{"compound": "rutile-type manganese(II) fluoride", "system": "temperature: 300", "method": "DFT (r2SCAN)", "4-phonon to total scattering rate ratio for heat-carrying modes (phonon BTE, r2SCAN, 300 K) [%]": 16.0, "phonon mean free path at 50% cumulative lattice thermal conductivity at 300 K (BTE, r2SCAN) [nm]": 10.8}
{"compound": "La₈Ir₄Pd", "space_group": "No. 12", "method": "DFT (r2SCAN)", "V/N [Å3/atom]": 31.5}
{"compound": "Al2Ir2O7", "space_group": "I-4m2", "method": "DFT (r2SCAN)", "remark": "the magnetic order is undecided", "max. atomic moment [Bohr magnetons]": 0.45, "saturation magnetisation μ_0M_s [T]": 0.21, "magnitude of the spin polarisation P at the Fermi energy [%]": 97, "lowest energy among non-FM spin configurations, referenced to FM [meV per magnetic atom]": 4}
{"compound": "CaNiF₆", "space_group": "No. 148", "method": "r2SCAN+U+rVV10", "net spin moment [μ_B/atom]": 0.00}
{"compound": "Ag₈Au₃(113) surface", "space_group": "No. 12", "method": "DFT (r2SCAN)", "WF [eV]": 4.57}
{"compound": "ZrSeBr", "space_group": "No. 59", "method": "rev-vdW-DF2", "mass per unit volume [g cm⁻³]": 5.44, "E_hull (compound itself excluded from the hull) [meV/atom]": -4, "N(E_F) [per eV per atom]": 0.44}
{"compound": "Bi2ZnO5", "space_group": "Pbca", "method": "hybrid DFT (HSE06)", "theoretical smallest valence-to-conduction band separation at the same k-point [eV]": 1.40}
{"compound": "ThPtAg", "space_group": "No. 63", "method": "DFT (r2SCAN)", "mass per unit volume [g cm⁻³]": 12.99, "E_hull (compound itself excluded from the hull) [meV/atom]": 52, "atomization energy per atom [eV per atom]": 5.64, "N(E_F) [per eV per atom]": 0.51}
{"compound": "9R-barium ruthenate", "method": "DFT (r2SCAN)", "remark": "the magnetic order is undecided", "max. atomic moment [Bohr magnetons]": 0.87, "saturation magnetisation μ_0M_s [T]": 0.11, "magnitude of the spin polarisation P at the Fermi energy [%]": 93, "experimental value": "BaRuO3 (3C cubic perovskite, Pm-3m): saturation moment per atom 0.16 μB"}
{"compound": "Fe2MoAl", "space_group": "Fm-3m", "method": "time-dependent r2SCAN", "energy of the dominant peak in the electron energy-loss spectrum from time-dependent DFT [eV]": 21.8}
{"compound": "K₂SnP₂S₆", "space_group": "No. 147", "method": "HSE06 with spin-orbit coupling where it matters, averaged at 300 K", "avg. m_h* at the HSE06 level [m_e]": 1.79}
{"compound": "wurtzite lanthanum nitride", "space_group": "No. 186", "method": "r2SCAN+rVV10", "lattice thermal conductivity along the most conductive direction at 300 K (BTE, r2SCAN) [W m⁻¹ K⁻¹]": 33.23}
{"compound": "Ti₂Bi", "space_group": "No. 139", "method": "DFT (r2SCAN)", "mass per unit volume [g cm⁻³]": 7.83, "E_hull (compound itself excluded from the hull) [meV/atom]": -29, "atomization energy per atom [eV per atom]": 4.13, "N(E_F) [per eV per atom]": 0.49}
{"compound": "Ta₅Ge₃B", "space_group": "No. 193", "method": "r2SCAN, with independent particles", "film extinction coefficient at 365 nm": 2.52, "365 nm refractive index (RI) of the film": 2.83}
{"compound": "Li₃ScIn₄(01-18) surface", "space_group": "No. 166", "method": "DFT (r2SCAN)", "WF [eV]": 3.75}
{"compound": "bismuth oxysulfide", "space_group": "No. 139", "method": "DFT (r2SCAN)", "electron-phonon coupling strength calculated with r2SCAN for 0.1 added electrons per atom": 0.66, "r2SCAN logarithmically averaged phonon energy ħω_log with 0.1 added electrons per atom [meV]": 16.1, "anisotropic T_c at a doping of 0.1 electrons per atom (r2SCAN) [K]": 5.2, "superconducting critical temperature T_c with 0.1 added electrons per atom in r2SCAN [K]": 5.0}